How well do first-principles methods describe tetragonal CsAuCl3 perovskite (I4/mmm)?

### Volume
| source | value | notes |
|---|---|---|
| revPBE | 38.19 Å³/atom | calculated |
| PBE0 | 32.91 Å³/atom | calculated |
| MACE-MPA-0 (machine-learned potential) | 33.1 Å³/atom | calculated |
| LAK | 31.12 Å³/atom | calculated |
| revPBE+D3 | 31.06 Å³/atom | calculated |
| HSEsol | 29.96 Å³/atom | calculated |
| MS2 | 30.75 Å³/atom | calculated |
| DFT-LDA | 25.74 Å³/atom | calculated |
| DFT (PBE) | 32.92 Å³/atom | calculated |
| rVV10 | 29.94 Å³/atom | calculated |
| r2SCAN meta-GGA | 30.56 Å³/atom | calculated |
| revTPSS | 31.1 Å³/atom | calculated |
| HSE06 hybrid DFT | 32.5 Å³/atom | calculated |
| DFT (PBEsol) | 29.03 Å³/atom | calculated |
| experiment | 30.49 Å³/atom | diffraction |

### Lattice constant a
| source | value | notes |
|---|---|---|
| optB88-vdW | 7.412 Å | calculated |
| PBE0 | 7.667 Å | calculated |
| HSE06+D3 | 7.395 Å | calculated |
| DFT-LDA | 7.147 Å | calculated |
| r2SCAN-L | 7.459 Å | calculated |
| DFT (PBEsol) | 7.322 Å | calculated |
| LAK | 7.527 Å | calculated |
| revTPSS | 7.492 Å | calculated |
| r2SCAN0 | 7.537 Å | calculated |
| HSEsol | 7.416 Å | calculated |
| r2SCANh | 7.492 Å | calculated |
| r2SCAN meta-GGA | 7.456 Å | calculated |
| HSE06 hybrid DFT | 7.639 Å | calculated |
| DFT (PBE) | 7.63 Å | calculated |
| experiment | 7.49 Å | tetragonal perovskite superlattice |
| experiment | 7.495 Å | tetragonal distorted perovskite, powder X-ray diffraction |
| experiment | 7.51 Å | K7_6 |

### Lattice constant c
| source | value | notes |
|---|---|---|
| vdW-DF2 | 11.2 Å | calculated |
| DFT-LDA | 10.5 Å | calculated |
| DFT (PBEsol) | 10.83 Å | calculated |
| BLYP | 11.67 Å | calculated |
| vdW-DF3-opt2 | 10.81 Å | calculated |
| HSE06+D3 | 10.83 Å | calculated |
| PBE0 | 11.2 Å | calculated |
| optB88-vdW | 10.88 Å | calculated |
| RPBE | 11.95 Å | calculated |
| BEEF-vdW | 11.39 Å | calculated |
| r2SCAN meta-GGA | 10.97 Å | calculated |
| DFT (PBE) | 11.3 Å | calculated |
| HSE06 hybrid DFT | 11.14 Å | calculated |
| PBE+D3 | 10.96 Å | calculated |
| experiment | 10.87 Å | tetragonal perovskite superlattice |
| experiment | 10.88 Å | tetragonal distorted perovskite, powder X-ray diffraction |
| experiment | 10.89 Å | K7_6 |